DFT results

With RPBE, we obtain for SnSiO₄ (010) (space group #65) (9.8 Å thick layer) a theoretical direct band gap of 1.354 eV.
With AM05, we obtain for NaBiTe₂ (112̄0) (space group #166) (9.0 Å thick layer) a theoretical direct band gap of 1.250 eV.
With HSE06@PBE, we obtain for wurtzite GaAs (112̄0) (6.1 Å thick layer) a theoretical direct band gap of 1.986 eV. As measured, bulk GaAs (zincblende, F-43m) has a band gap of 1.43 eV.
With HSE06@PBE, we obtain for a free-standing 2D crystal of TlF-I (space group #129) (2 monolayers) a theoretical direct band gap of 4.239 eV.
With HSE06@PBE, we obtain for corundum-type In₂S₃ a theoretical direct band gap of 1.704 eV. Experiment gives In2S3 (β, I41/amd) a smallest direct gap of 2.03 eV (300 K, optical).
With GGA-PBEsol, we obtain for the (100) surface of Mg3SSe2 (space group I-4m2) (8.3 Å film) a theoretical direct band gap of 2.833 eV.
With WC, we obtain for HfTiO₄ (001) (space group #13) (10.1 Å thick layer) a theoretical direct band gap of 2.188 eV.
With r²SCAN, we obtain for CdBe₄S₃Se₂ (112̄0) (space group #160) (3.6 Å thick layer) a theoretical direct band gap of 3.626 eV.
With PBE0@PBE, we obtain for a free-standing 2D crystal of In₃Ga₅Se₈ (space group #8) (1-layer-thick film) a theoretical direct band gap of 3.192 eV.
With r²SCAN+rVV10, we obtain for In4AlP3As2 (space group R3m) a theoretical direct band gap of 0.867 eV.
With HSE, we obtain for a free-standing 2D crystal of GeSb₂Te₄ (space group #160) (1-layer-thick film) a theoretical direct band gap of 0.700 eV.
With HSE06@PBE, we obtain for the (11-20) surface of Ca2NI (space group R-3m) (3.8 Å film) a theoretical direct band gap of 2.270 eV.
Calculations on GaAlN₂ (space group #123) with GGA-PBEsol yield a theoretical direct band gap of 2.202 eV.
With HSE, we obtain for the (010) surface of ScAlN2 (space group Pmmn) (6.5 Å film) a theoretical direct band gap of 2.474 eV.
Calculations on the (001) surface of Si (space group C2/m) (17.4 Å film, hydrogen-capped) with HSE yield a theoretical direct band gap of 1.733 eV. Measurements on bulk Si (Fd-3m) find a smallest direct gap of 3.4 eV (300 K).
With PBE0@PBE, we obtain for trirutile-type MgTa₂O₆ a theoretical direct band gap of 5.499 eV. Experimentally, it has a band gap of 4.28 eV (absorption edge in optical transmission).
Calculations on a free-standing 2D crystal of Bi₂Sb₂SeSTe₄ (space group #8) (2 monolayers) with LDA yield a theoretical direct band gap of 0.413 eV.
Calculations on HfSiO₄ (110) (space group #216) (11.7 Å thick layer) with HSE yield a theoretical direct band gap of 1.891 eV.
Calculations on a free-standing 2D crystal of InI (space group #63) (3 monolayers) with HSE06@PBE yield a theoretical direct band gap of 1.963 eV.
With GGA-PBEsol, we obtain for the (11-20) surface of BaZrS3 (space group P3m1) (8.9 Å film) a theoretical direct band gap of 1.717 eV. Experimentally, bulk BaZrS3 (perovskite, Pnma) has a band gap of 1.73 eV (direct, UV-Vis and photoluminescence).
With GGA-PBE, we obtain for MgZnO₂ (space group #166) a theoretical direct band gap of 2.110 eV. In experiments on MgZnO2 (alloy, P63mc), the band gap is 4.5 eV (film).
Calculations on AlSb (110) (space group #216) (8.8 Å thick layer) with LDA yield a theoretical direct band gap of 1.246 eV. When bulk AlSb (zincblende, F-43m) is measured, the smallest direct gap is 2.39 eV (0 K).
Calculations on a free-standing 2D crystal of SnSSe (space group #186) (4 monolayers) with rev-vdW-DF2 yield a theoretical direct band gap of 0.810 eV.
With HSE06@PBE, we obtain for a free-standing 2D crystal of InGaS₂ (space group #160) (2 monolayers) a theoretical direct band gap of 2.304 eV.